Li2PdP2O7 (Imma), +2.25% uniaxial strain along [100] / HSE06@PBE / calculated lowest direct bandgap 2.836 eV
NaAgO2 (C2/m), +4.5% shear strain between [010] and [100] / vdW-DF-C09 / lowest q = 0 optical phonon frequency ν_opt (minus sign if imaginary) 160.1 1/cm
PbZnSSe (P4/mmm) / MACE-MPA-0 (machine-learned potential) / atomic volume 24 Å³ per atom
PbHgS2 (R3m) / GW (G₀W₀@PBE) / calculated energy gap 0.7 eV
NbSiC2 (P3m1) / DFT-PBE / atomic volume 12 Å³ per atom
AgBiS2 (R-3m) / MS2 / calculated lowest direct bandgap 1.334 eV
Rb2S3 (Cmc21) / DFT-PBE / atomic volume 32 Å³ per atom; vs measured: volume 30.28 Å³/atom (diffraction)
ordered Ge0.5Si2.5N4 (Pm), +2% uniaxial strain along [100] / DFT-PBE / maximum first-shell N–neighbour separation r_max 1.856 Å / ⟨ε⊥⟩ -0.529 %
InBiCr2O6 (R3) / PET-OMat-S (machine-learned potential) / B0 152 GPa
cubic spinel Ge3N4, +1.5% biaxial strain in the (001) plane / PET-MAD-S 1.6 (machine-learned potential) / lowest q = 0 optical phonon frequency ν_opt (minus sign if imaginary) 138.1 1/cm
cubic BaFeO3, spins alternating (001) planes / DFT-PBE / net spin moment 0.0 μ_B/atom; vs measured: BaFeO3 (cubic perovskite, Pm-3m): saturation moment per atom 0.7 μB (powder, in a saturating field, magnetisation)
ordered Ta0.375Nb0.625N (Pm) / PET-OMAD-S (machine-learned potential) / Hill shear modulus 175.4 GPa / modulus of elasticity (Hill average) 440.9 GPa
KBiHf2O6 (Pmm2), at 2.5 GPa / DFT-PBEsol / atomic volume 14 Å³ per atom
orthorhombic BaTiO3 / GW (G₀W₀@PBE) / calculated lowest direct bandgap 4.038 eV; vs measured: BaTiO3 (tetragonal, P4mm): smallest direct gap 3.05 eV (single crystal, 298 K, from k^2 extrapolation, optical absorption edge)
ordered CuS0.5Se0.5 (P3m1), -3% biaxial strain in the (100) plane / DFT-PBEsol / atomic volume 17 Å³ per atom
SnGeRhVTe6, two-dimensional (2D) nanosheet, +1.2% biaxial strain in its plane / hybrid DFT (HSE06) / calculated energy gap 1.1 eV